Within PBEsol, Ir₂Pd₂CoNi₃Si₄ (Fmm2, No. 42) ([010]–[100] shear strain: +2.25%) is found to have a computed band gap of 0.0 eV.
Within rev-vdW-DF2, PICl₆ (P4̄2₁m, No. 113) is found to have an electron effective mass m* of 2.71 m_e.
Within r²SCAN, Pt₂Ni₂Ru₃Rh (I4mm, No. 107) is found to have a mass per unit volume of 14.29 g/cm^3, a ⟨dNN⟩ of 2.598 Å, an a-axis lattice constant of 3.797 Å, a lattice parameter c of 14.73 Å and an average of the 12 shortest interatomic distances from the Rh site of 2.628 Å.
Within rev-vdW-DF2, sulfur (P2₁/c, No. 14) (-2.4% uniaxial deformation along [001]) is found to have a volume of 25 Å³ per atom. In the lab, unstrained S (Fddd) shows a volume of 25.78 Å³/atom (diffraction).
TiW₂Mo₄Al (R3̄m, No. 166) (R3̄m-type order, 100% pairs of dissimilar atoms) was studied in PBEsol, where its D(E) averaged from about 0.4 eV below to about 0.4 eV above EF equals 0.778 states/eV per atom.
La3Al2In4 (C2/m) was studied in r²SCAN, where its compression modulus equals 56 GPa.
Cd₃Zn₂Te₄Se (Cm, No. 8) (external pressure of 3 GPa) was studied in vdW-DF, where its electron effective mass m* equals 0.08 m_e.
Lu₅BiTe₄ (Immm, No. 71) was studied in PBEsol, where its D(E) averaged from about 0.2 eV below to about 0.2 eV above EF equals 0.476 states/eV per atom.
rock salt hafnium nitride was studied in GW (G₀W₀@PBE), where its computed band gap equals 0.0 eV. Experiment gives it a band gap of 0 eV (a metal, no gap).
AuNiF₆ (P3̄, No. 147) was studied in HSE06, where its magnetic moment per atom equals 0.1 μ_B/atom.
Within PBEsol+DMFT, Ca2LaPt2PdGe3 (Amm2) (on the lattice of Ca2LaPt2PdSn3) is found to have a largest local d moment surviving at long times in the paramagnet of 0.023 μB, a largest instantaneous d-shell moment m_inst of 0.756 μB and a QP mass enhancement of 1.004.
PdAgZnTl (F4̄3m, No. 216) was studied in PBEsol (remark: without LO-TO splitting), where its top zone-centre optical mode equals 134 cm-1.
NaAg₂AlCl₆ (R3, No. 146) was studied in PBEsol, where its E_form equals -1.2 eV atom⁻¹.
Ag2GeS3 (Cmc21) was studied in HSE06, where its computed min. direct gap equals 1.861 eV. In experiments on Ag2GeS3 (Cmc21), the smallest direct gap is 2.13 eV (powder, UV-vis diffuse reflectance).
Within PBEsol, V3Zn (Pm-3m) is found to have a volume of 13 Å³ per atom.
C₆H₃I₂NSe₃ (P1̄, No. 2) was studied in N12-SX, where its computed min. direct gap equals 1.002 eV and its directionally averaged hole effective mass (harmonic mean) equals 1.931 m_e.